crystal; symmetry; case; method; result; experimental value
Mg₁₆S₁₅Br; I4̄3m; -; GGA-PBEsol; volume 23.0 A^3/atom; -
Bi₂PbS₄; R3̄m; -; r2SCAN+rVV10; "ρ_calc 6.84 g/cm^3; ΔE vs. competing phases 27 meV/atom; energy of cohesion 3.42 eV atom⁻¹"; Bi2PbS4 (galenobismutite, orthorhombic, Pnma): density = 7.18 g/cm³ (calculated from X-ray cell)
AlInO₃; P6₃/mmc; gap: HSE06, wavelength: 589, thickness: 500; an independent-particle absorption spectrum (r2SCAN, shifted to HSE06's gap); "computed absorption onset offset E_onset − Eg 0.34 eV; n at 589 nm 1.87; 589 nm birefringence 0.042"; -
Cu2ZnSnS4; Pc; -; r2SCAN+rVV10; bulk modulus 80 GPa; Cu2ZnSnS4 (ordered kesterite, I-4): bulk modulus = 74 GPa (300 K, high-pressure powder XRD)